Benchmark for C3H6LiO7P (P-1)

### Volume
| source | value | notes |
|---|---|---|
| r2SCAN+rVV10 | 9.16 Å³/atom | calculated |
| measured | 9.61 Å³/atom | 85 K, diffraction |